We ran BLYP on La2PtAs2 (P63/mmc, no. 194) (remark: doubtful: it includes the strain energy of another functional's geometry) and found that its energy of formation is -1.38 eV/atom.
When IrTl2BiO8 (Cmmm, no. 65) is calculated with DFT (LDA) (remark: doubtful: the smearing may have much effect on the result), the largest spin moment on one atom is 0.002 μB.
We ran DFT (PBEsol) on RhAu3Cu4 (I4/mmm, no. 139) (remark: doubtful) and found that its lattice constant a is 3.999 Å.
We ran LAK on δ-AuSn (P63/mmc) and found that its volume is 24.9 Å³/atom. In experiments on AuSn (P63/mmc), the volume is 22.35 Å³/atom (diffraction).
When ReSTe (F-43m, no. 216) is calculated with PET-OMAD-S (machine-learned potential), the volume is 21.1 Å³/atom. Measurements on it find a volume of 21.11 Å³/atom (296 K, diffraction).
We ran PET-OMAD-S (machine-learned potential) on Pt2Sn5 (R-3m, no. 166) and found that its shear modulus (Hill average) is 14.97 GPa, its Young's modulus (Hill average) is 42.33 GPa, its elastic constant C11 is 102.7 GPa, its elastic constant C12 is 68.59 GPa, its elastic constant C13 is 72.10 GPa and its elastic constant C33 is 106.7 GPa.
We ran rVV10 on Sr2CdZnO2S2 (P3m1) (remark: without LO-TO splitting) and found that its top optical phonon is 564 cm-1.
When Mg2Zn3S2Se3 (Imm2, no. 44) is calculated with DFT (PBEsol), the bulk modulus is 62 GPa.
We ran DFT (PBEsol) on Pt3PdNi4 (Pmm2, no. 25) and found that its energy of formation is -0.01 eV/atom.
When ZrTaHf6 (Amm2, no. 38) is calculated with DFT (PBEsol), the bulk modulus is 117 GPa.
We ran MACE-MPA-0 (machine-learned potential) on Nb3MoRu2 (P4/mmm, no. 123) ((001) in-plane biaxial strain of -1%) and found that its volume is 16.3 Å³/atom.
We ran GFN1-xTB (tight binding) on Ag5FI4 (I4/mmm) and found that its volume is 28.1 Å³/atom.